Simulation summary

Task: estimate the HSE06 result for CaAu5GaGe (Imm2, no. 44).
Answer: density of states within about 0.4 eV of the Fermi level 0.302 states/eV per atom

Task: estimate the r²SCAN result for YAgSn (P6_3mc, no. 186).
Answer: density of states within about 0.2 eV of the Fermi level 0.145 states/eV per atom

Q: What does PBEsol give for Sn substituting for In in InAl3P4 (P-4m2) (1 in 4) (remark: doubtful)?
A: The net spin moment of the cell is 0.401 μB and the largest spin moment on one atom is 0.044 μB.

Q: What does PBEsol give for the (110) facet of Ti2CrZn (P4/mmm, no. 123) (film 8.7 angstroms in thickness)?
A: The surface energy is 2.3 J/m2.

Q: What does r²SCAN give for a neutral Ga-on-Zn antisite (site 1 of 3) in Sr2Zn4Ga3Ge (C222) (30-atom cell)?
A: The mean outward shift of the defect site's first shell of neighbours is 0.022 Å and the largest shift of a host atom is 0.040 Å.

Task: estimate the HSE06 result for Bi substituting for Te in Rb2KTeH (P4/mmm) (1 in 8).
Answer: substitution energy 2.6 eV

Q: What does LDA give for the (110) facet of Hf2Ru (P4/mmm, no. 123) (film 4.5 angstroms in thickness)?
A: The work function is 3.8 eV.

Task: estimate the r²SCAN result for Sr3LaPd4As4 (C2/m).
Answer: bulk modulus 78 GPa

Q: What does PBEsol give for Zn substituting for Al (next to 4 Sb) in In4Al3As2Sb5 (Cm) (1 in 9)?
A: The substitution energy is 0.5 eV.

Q: What does HSE06 give for Cd substituting for In (next to 4 Ga and 8 In) in In6GaBi (P4/mmm) (1 in 24) (remark: doubtful)?
A: The substitution energy is 0.0 eV.

Task: estimate the rev-vdW-DF2 result for substitutional Na on the Ta site in TaS2 (R-3m, no. 166) (on 1 of 8 sublattice sites) (remark: doubtful: it includes the strain energy of another functional's geometry).
Answer: substitution energy 2.7 eV

Task: estimate the HSE03 result for NpSi2 (C2/c).
Answer: density of states within about 0.4 eV of the Fermi level 0.502 states/eV per atom and largest spin moment on one atom 3.554 μB

Q: What does SevenNet-0 (machine-learned potential) give for Hf3N4 (R-3m, no. 166)?
A: The volume is 12 Å³/atom.
As measured, Hf3N4 (I-43d) has a volume of 10.75 Å³/atom (diffraction).

Q: What does HSE06 give for a (10-10) slab of Nb2Co3Sn (~9 Å thick, indexed on the ordered crystal's axes)?
A: The density of states within about 0.2 eV of the Fermi level is 0.582 states/eV per atom.

Task: estimate the r²SCAN result for TaNb4Ru5 (P4/m, no. 83).
Answer: energy of formation -0.3 eV/atom

Task: estimate the r²SCAN result for the (11-20) facet of BaPtZnIn (R3m, no. 160) (film 4.5 angstroms in thickness).
Answer: density of states within about 0.2 eV of the Fermi level 0.729 states/eV per atom

Q: What does LDA give for Pb substituting for Zr in 1T-ZrTe2 (P-3m1) (11.1% Pb)?
A: The density of states within about 0.4 eV of the Fermi level is 0.386 states/eV per atom.

Task: estimate the PBEsol result for neutral interstitial C in Ta6NbMo (Cmmm, no. 65) (32-atom supercell, elemental reference states).
Answer: defect formation energy -1.0 eV

Task: estimate the HSE06 result for S substituting for Te (3-fold site) in a sheet of Sb2Te3 (1 in 36) (remark: doubtful).
Answer: ionization energy 5.4 eV

Task: estimate the HSE03+SOC result for the (100) facet of CuInS2 (Pnma, no. 62) (film 19.2 angstroms in thickness).
Answer: calculated smallest direct gap 1.481 eV
In experiments on bulk CuInS2 (chalcopyrite, I-42d), the band gap is 1.55 eV (direct).

Task: estimate the PBEsol result for substitutional Bi on the Ge site (4-fold site) in Ba2AuIn4Ge3 (C222, no. 21) (on 1 of 9 sublattice sites).
Answer: substitution energy 0.1 eV

Q: What does r²SCAN give for Hf4CoP (P4/mcc, no. 124)?
A: The lattice constant a is 6.305 Å, the lattice constant c is 5.378 Å, the density is 12.48 g/cm³, the mean distance to the nearest neighbour is 2.673 Å and the shortest distance between two atoms is 2.669 Å.

Task: estimate the r2SCAN-L result for LiPdH (P4/mmm, no. 123).
Answer: density of states within about 0.2 eV of the Fermi level 0.144 states/eV per atom

Task: estimate the WC result for the (10-10) facet of Ca2Cu3Zn (P6_3/mmc, no. 194) (film 13.8 angstroms in thickness).
Answer: work function 1.6 eV

Q: What does PBEsol give for substitutional Zn on the Ir site in rutile IrO2 (on 1 of 8 sublattice sites)?
A: The substitution energy is -0.9 eV.

Task: estimate the PBEsol+SOC result for Mn substituting for Ti in tetragonal SrTiO3 (I4/mcm) (1 in 8).
Answer: net spin moment of the cell 3 μB, largest spin moment on one atom 2.592 μB and largest orbital moment on one atom, in size 0.023 μB

Task: estimate the HISS result for the (101) facet of BaScAs (P4/nmm, no. 129) (film 15.9 angstroms in thickness).
Answer: work function 2.3 eV

Q: What does rVV10 give for a neutral missing H atom (site 1 of 2) in LiH3O2 (C2/m, no. 12) (calculated in a cell of 48 atoms)?
A: The net spin moment of the cell is 1 μB.

Task: estimate the r²SCAN result for the (010) facet of Mg2PdAu6 (C2/m, no. 12) (film 3.9 angstroms in thickness).
Answer: mean distance to the nearest neighbour 2.686 Å, distance between the film's outermost nuclei 2.127 Å and shortest distance between two atoms 2.579 Å

Task: estimate the HSE06 result for the (100) facet of TaNb2As (I-4, no. 82) (film 10.3 angstroms in thickness).
Answer: calculated band gap 0.0 eV

Task: estimate the PET-MAD-S 1.6 (machine-learned potential) result for In3GaSbAs3 (Pm).
Answer: transverse speed of sound in a polycrystal 1.918 km/s and elastic Debye temperature 204.0 K

Task: estimate the r2SCAN+SOC result for the (100) facet of GaAl2P2Sb (I-4m2, no. 119) (film 8.0 angstroms in thickness).
Answer: ionization energy 5.0 eV